Benchmark for RbInP2O7 (P21/c)

Volume
- calculated, DFT-r2SCAN: 14.79 Å³/atom
- expt.: 14.66 Å³/atom (293 K, diffraction)